First-principles data

Calculations on GaSi2 (Cmmm, no. 65) with r2SCAN yield a formation energy of 0.06 eV/atom.

Experimentally, BiInO3 (Pna21) has a volume of 13.99 Å³/atom (diffraction). With r2SCAN, we obtain for BiInO3 (R3c, no. 161) an atomic volume of 14.5 Å³ per atom.

Calculations on ZrTi2C (P6_3/mmc, no. 194) with r2SCAN yield a density of 5.26 g/cc, a formation energy ΔEcp relative to the most competing phases of 44 meV atom⁻¹, a cohesive energy of 6.19 eV/atom and a Fermi-level density of states of 0.48 per eV per atom.

Calculations on BaFeRuGe2 (I-4m2, no. 119) with r2SCAN yield a largest local moment of 2.66 Bohr magnetons, a μ_0M_s of 0.27 T, a magnitude of the spin polarization at the Fermi level of 25 % and a ferromagnetic stabilization energy relative to the lowest competing magnetic order of 9 meV per magnetic atom.

Calculations on LaAl3Te6 (P4/ncc, no. 130) with r2SCAN+rVV10 yield a total magnetic moment per atom of 0.00 Bohr magnetons per atom.

In the lab, CaSiO3 (cubic perovskite, Pm-3m) shows a bulk modulus of 232 GPa (extrapolated to zero pressure, with K' = 4.8, multiple-anvil P-V-T). Calculations on breyite (CaSiO3) (P-1, no. 2) with r2SCAN yield a compression modulus of 83 GPa.

With r2SCAN+U, by a search for non-collinear orders, we obtain for beta-MnO2 (P4_2/mnm, no. 136) a net magnetic moment (non-collinear calculation) of 0.00 μB per formula unit.

Calculations on Al2ZrS5 (Cmcm, no. 63) with r2SCAN+rVV10 yield an atomic volume of 24.3 Å³ per atom.

With r2SCAN, we obtain for FrRbKAs (F-43m, no. 216) a total magnetic moment per atom of 0.00 Bohr magnetons per atom.

Calculations on ReN2 (Fd-3m) with r2SCAN yield a compression modulus of 138 GPa.

With r2SCAN+U, we obtain for Al2RuVO6 (P-1) a formation energy of -2.51 eV/atom.

Calculations on Pd2HfO6 (Pc) with r2SCAN yield a density of 8.35 g/cc, a formation energy ΔEcp relative to the most competing phases of 44 meV atom⁻¹ and a cohesive energy of 5.03 eV/atom.

Calculations on LuYMgSnO6 (Pc, no. 7) with an optimally tuned hybrid with spin-orbit coupling yield a calculated band gap of 6.71 eV.

With r2SCAN+rVV10, we obtain for the (3 0 1) facet of Cu3CdAs4 (I-42m, no. 121) a γ_surf of 0.23 J m⁻².

With r2SCAN, we obtain for the (2 1 1) facet of cubic CaTiO3 (Pm-3m, no. 221) (remark: perhaps lowered by a distortion) a γ_surf of 1.08 J m⁻².

With r2SCAN, we obtain for Co3RhSi2 (P21/m) a total magnetic moment per atom of 0.54 Bohr magnetons per atom.

Calculations on CaMn3Ge (I4/mmm, no. 139) with r2SCAN (remark: the magnetic order is undecided) yield a total magnetic moment per atom of 0.00 Bohr magnetons per atom.

Calculations on Fe4In2O9 (R-3c, no. 167) with r2SCAN+U yield a stabilization energy of the most stable spin configuration found, collinear or not, relative to the trial's own configuration of 3.8 meV per magnetic atom, a noncollinear stabilization energy with the crystal structure held fixed of 4.8 meV per magnetic atom, a spin-spin angle θij of the nearest noncollinear pair of 132 degrees, a stabilisation energy of non-collinear magnetic order with respect to the lowest-energy collinear order of 3.8 meV per magnetic atom, a stabilisation energy of non-coplanar magnetic order with respect to the lowest-energy planar or collinear order of 0.0 meV per magnetic atom and a stabilization energy of the lowest collinear or noncollinear state relative to the ferromagnet of 201 meV per magnetic atom.

With r2SCAN+rVV10, we obtain for (AsF3)(BF3) (P2_1/c, no. 14) an atomic volume of 13.7 Å³ per atom.

Calculations on Cr6SbSe5 (P-62m, no. 189) with r2SCAN+rVV10 yield a largest local moment of 3.60 Bohr magnetons, a μ_0M_s of 1.15 T, a magnitude of the spin polarization at the Fermi level of 100 % and a ferromagnetic stabilization energy relative to the lowest competing magnetic order of 46 meV per magnetic atom.

With r2SCAN, we obtain for the (10-11) facet of Be4SiN4 (P6_3mc, no. 186) (remark: may be polar) a γ_surf of 1.99 J m⁻².

Calculations on InTe (Pnnm, no. 58) with r2SCAN+rVV10 yield a total magnetic moment per atom of 0.00 Bohr magnetons per atom.

Calculations on LuVGe (I4/mmm, no. 139) with r2SCAN yield an atomic volume of 19.3 Å³ per atom.

Calculations on GaCrMoTe4 (P2_1/m, no. 11) with r2SCAN+rVV10 (remark: the magnetic order is undecided) yield a largest local moment of 3.43 Bohr magnetons, a μ_0M_s of 0.21 T and a magnitude of the spin polarization at the Fermi level of 30 %.